Simulation summary

delta-SnAu
functional: PET-OMAD-S (machine-learned potential)
formation energy per atom: -0.20 eV atom⁻¹
expt.: formation enthalpy -30.8 kJ/mol (solution calorimetry)